First-principles data

When a slab model of the (0001) surface of FeCo2 (around 12 Å thick, {111} surface in the parent cubic setting) is calculated with DFT-PBE, the net magnetic moment μ is 1.94 μ_B/atom.
When Si(111) (18.8 Å film with H-terminated surfaces) is calculated with WC, the valence band maximum below the vacuum level is 4.71 eV.
When tetragonal Cs3BrI2(110) (P4/mmm, tetragonal) (t_film = 9.4 Å) is calculated with DFT-PBEsol, the calculated Eg (direct) is 3.542 eV.
When monoclinic Hf4PtS8Se2 (Cm, monoclinic) is calculated with PBE+D3(BJ), the formation energy from the elements is -1.34 eV atom⁻¹.
When tetragonal ZrCuSiAs(100) (P4/nmm, tetragonal) (t_film = 7.3 Å) is calculated with DFT-PBEsol, the electronic DOS in a window of about ±0.2 eV centered on the Fermi energy is 0.528 states/eV per atom.
When orthorhombic Mo2Fe(001) (Fmmm, orthorhombic) (t_film = 12.9 Å) is calculated with SevenNet-0 (machine-learned potential), the surface energy is 2.71 J m⁻².
We ran RPBE on hexagonal antiperovskite Ba3NSb(11-20) (P6_3/mmc, hexagonal) (t_film = 11.4 Å) and found that its calculated bandgap energy is 0.69 eV.
We ran DFT-PBEsol on MgSiO3 perovskite(100) (t_film = 7.4 Å) and found that its average nearest-neighbor distance ⟨dNN⟩ is 1.780 angstrom, its z_max − z_min of the slab's atomic positions is 6.859 angstrom and its smallest interatomic separation is 1.663 angstrom.
We ran PBE+D3(BJ) on a 2D sheet of monoclinic Hf2TiS6 (C2/m, monoclinic) (2 monolayers) and found that its valence band maximum below the vacuum level is 6.13 eV.
When trigonal ordered GaAs0.5Sb0.5(11-20) (P3m1, trigonal) (t_film = 6.3 Å) is calculated with DFT-r2SCAN, the valence band maximum below the vacuum level is 5.25 eV.
When a 2D sheet of SnGe2Si3P6 is calculated with DFT-PBEsol, the average nearest-neighbor distance ⟨dNN⟩ is 2.310 angstrom, the vertical height h between the lowest and highest atoms is 4.957 angstrom, the cell parameter a is 7.198 angstrom, the cell parameter along the b axis is 10.71 angstrom, the average distance between Ge and its 4 nearest neighbours is 2.366 angstrom and the average distance between Sn and its 4 nearest neighbours is 2.514 angstrom.
We ran DFT-r2SCAN on a neutral Si vacancy (site 2 of 2) in SnSi3O8 (Cmmm) (24-atom cell) (remark: doubtful: the moment doesn't fit the electron count, so bands are partly filled on this k-mesh) and found that its M_tot per cell is 2.339 μ_B and its largest single-site spin moment (m_max) is 0.641 μ_B.
When a 2D sheet of rhombohedral C (R-3m, rhombohedral) (2 monolayers) is calculated with DFT (LDA) (remark: doubtful: the cell's symmetry or starting geometry may have kept it from a lower structure), the cleavage energy is 0.15 J m⁻².
We ran PBE+D3(BJ) on a sheet of Mo3SeS5 (Cm) (2 layers) (remark: doubtful) and found that its valence band maximum below the vacuum level is 5.06 eV.
When a neutral missing Ga atom in rhombohedral GaBP2 (R3m, rhombohedral) (biaxial ε∥ = +1% in (0001) ({111} in cubic indices), 28 atoms/cell, μi from the pure elements) is calculated with SevenNet-0 (machine-learned potential), the formation energy E_f is 1.09 eV.
We ran DFT-PBEsol on InSb(110) (t_film = 4.6 Å) and found that its average nearest-neighbor distance ⟨dNN⟩ is 2.784 angstrom, its z_max − z_min of the slab's atomic positions is 2.954 angstrom and its smallest interatomic separation is 2.784 angstrom.
When orthorhombic VCoSi(010) (Pnma, orthorhombic) (t_film = 5.3 Å) is calculated with DFT-PBEsol, the electronic DOS in a window of about ±0.2 eV centered on the Fermi energy is 1.441 states/eV per atom.
We ran revPBE on trigonal PdNi2(11-20) (P-3m1, trigonal) (t_film = 6.6 Å) and found that its WF is 4.40 eV.
When bcc Cr is calculated with DFT-PBEsol, the electronic DOS in a window of about ±0.4 eV centered on the Fermi energy is 0.780 states/eV per atom.
When GaAlAsSb (P3m1) is calculated with DFT-PBEsol, the calculated bandgap energy is 0.25 eV.
We ran PET-MAD-S 1.6 (machine-learned potential) on monoclinic Rb2Cs2Se3S3(010) (Cm, monoclinic) (t_film = 8.0 Å) and found that its surface energy is 0.24 J m⁻².
We ran HSE06@PBE on orthorhombic ordered Sn0.5Si0.5O2(010) (Cmmm, orthorhombic) (t_film = 9.7 Å) and found that its EA is 5.10 eV.
We ran DFT-PBEsol on monoclinic Si7C (C2/m, monoclinic) and found that its electronic DOS in a window of about ±0.4 eV centered on the Fermi energy is 0.103 states/eV per atom.
When a 2D sheet of orthorhombic NiGaS2Br2 (Pmm2, orthorhombic) (number of layers: 1) is calculated with DFT (LDA) (remark: doubtful), the electronic DOS in a window of about ±0.2 eV centered on the Fermi energy is 0.492 states/eV per atom and the largest single-site spin moment (m_max) is 0.032 μ_B.
When rock-salt RbH (Fm-3m, cubic) is calculated with DFT-PBE, the one-third of the trace of the high-frequency dielectric tensor is 2.855, the directionally averaged long-wavelength refractive index is 1.690 and the Δn (ne − no) is 0.000.
When Ag on a lattice site in hexagonal close-packed Os (doped with 2.78% silver and biaxially strained by +1.5% in the (0001) plane) is calculated with DFT-r2SCAN, the electronic DOS in a window of about ±0.4 eV centered on the Fermi energy is 0.566 states/eV per atom.
We ran DFT-PBEsol on a neutral Ti-on-Si antisite (site 2 of 6) in monoclinic HfZrTi2Si8 (Cm, monoclinic) (24-atom simulation cell) and found that its electronic DOS in a window of about ±0.4 eV centered on the Fermi energy is 0.319 states/eV per atom.
When cubic CdO(110) (Fm-3m, cubic) (t_film = 6.6 Å) is calculated with BLYP (remark: doubtful: it includes the strain energy of another functional's geometry), the surface energy is 0.88 J m⁻². As measured, CdO (Fm-3m) has a mean surface energy of 0.5 J/m² (rough surface enthalpy from heat of dissolution of powder, heat of solution calorimetry).
We ran DFT-PBEsol on a neutral missing In atom (site 1 of 2) in monoclinic In2Ga3AlAs6 (Pm, monoclinic) (24-atom simulation cell) and found that its calculated largest Eg near the Fermi energy is 0.247 eV and its calculated HOMO-LUMO gap is 0.000 eV.
We ran DFT-PBEsol on trigonal TaNbN (P3m1, trigonal) and found that its elastic tensor component C13 is 201.5 GPa, its elastic tensor component C33 is 447.5 GPa, its elastic tensor component C44 is 121.1 GPa, its Poisson's ratio (Voigt–Reuss–Hill average) is 0.290, its vL (polycrystal) is 6.099 km s⁻¹ and its transverse sound velocity vt of the polycrystalline aggregate is 3.314 km s⁻¹.
We ran DFT-r2SCAN on a neutral Mo vacancy in MoSiC2 (P63mc) (32-atom cell, from the pure elements) (remark: doubtful: it includes the strain energy of another functional's geometry) and found that its formation energy E_f is 2.23 eV.
When tetragonal Pb4SnSe5 (I4/mmm, tetragonal) is calculated with SevenNet-l3i5 (machine-learned potential) (remark: without LO-TO splitting), the top zone-centre optical mode is 135 cm⁻¹. Experiment gives Pb0.8Sn0.2Se (alloy, Fm-3m) a highest zone-centre phonon of 49 cm⁻¹ (film, 300 K, infrared reflectance).